Calculated properties

Q: What does r²SCAN give for MgTe (P4_2/mnm, no. 136) (remark: without LO-TO splitting)?
A: The highest-frequency Γ mode without LO–TO splitting is 277 cm⁻¹.

Task: estimate the HSE result for Pt3Ag (C2/m).
Answer: computed band gap 0.00 eV

Task: estimate the DD-r²SCANH result for AlKSeTe (I2_12_12_1, no. 24) (+2.4% [010] uniaxial strain).
Answer: computed direct band gap 4.041 eV

Q: What does rVV10 give for Ge2SSe3Sn2 (Pm, no. 6) (+3% (001) biaxial strain)?
A: The average volume per atom is 27.3 A^3/atom.

Q: What does GGA-PBEsol give for Y6Pd2LiHg3 (I4mm)?
A: The min. optical phonon freq. at Γ (imag. as negative) is 36.38 cm⁻¹.

Q: What does r²SCAN give for Cr2CuMnN (P4/mmm, no. 123)?
A: The magnetic moment is 1.77 μ_B/atom.

Q: What does r²SCAN+rVV10 give for FeGeRuZr (F-43m, no. 216)?
A: The formation energy is -0.38 eV atom⁻¹.

Task: estimate the GGA-PBEsol result for Br2ClH3I3K3 (P1, no. 1).
Answer: vL (polycrystal) 1.946 km/s, transverse elastic wave velocity in the polycrystal 0.997 km/s and θD from elastic constants 99.95 K

Task: estimate the r²SCAN result for InScYZn (F-43m, no. 216) (at the lattice parameters of YScAgIn).
Answer: average nearest-neighbor distance 3.120 angstrom and average Zn-site bond length (8 nearest neighbors) 3.120 angstrom

Task: estimate the vdW-DF2 result for CsI3K2 (P-3m1, no. 164).
Answer: conduction-band effective mass 0.33 m₀

Task: estimate the HSE06+BSE result for Ba3In2O9W (P-3m1, no. 164).
Answer: electron–hole binding energy of the lowest direct excitonic state 0.510 eV and index of refraction n at a wavelength of 589 nm accounting for electron-hole attraction 2.167

Task: estimate the r²SCAN result for Hg3MgS2Te2 (Pm, no. 6) (biaxially strained by +1.6% in the (001) plane, cell otherwise fixed).
Answer: min. optical phonon freq. at Γ (imag. as negative) 10.01 cm⁻¹

Task: estimate the HISS result for AlRh (I41/amd).
Answer: computed band gap 0.00 eV

Task: estimate the GGA-PBEsol result for Al3Ru4Ti (P4/mmm, no. 123).
Answer: electron-phonon resistivity at 300 K 12.4 μΩ·cm

Q: What does r²SCAN give for In2Se5 (I4/m, no. 87)?
A: The average volume per atom is 28.1 A^3/atom.

Q: What does GGA-PBEsol give for Cu3S4Sb (P-43m, no. 215) (remark: without LO-TO splitting)?
A: The highest-frequency Γ mode without LO–TO splitting is 312 cm⁻¹.
Experiment gives Cu3S4Sb (I-42m) a highest zone-centre phonon of 340 cm⁻¹ (nanostructure, micro-Raman).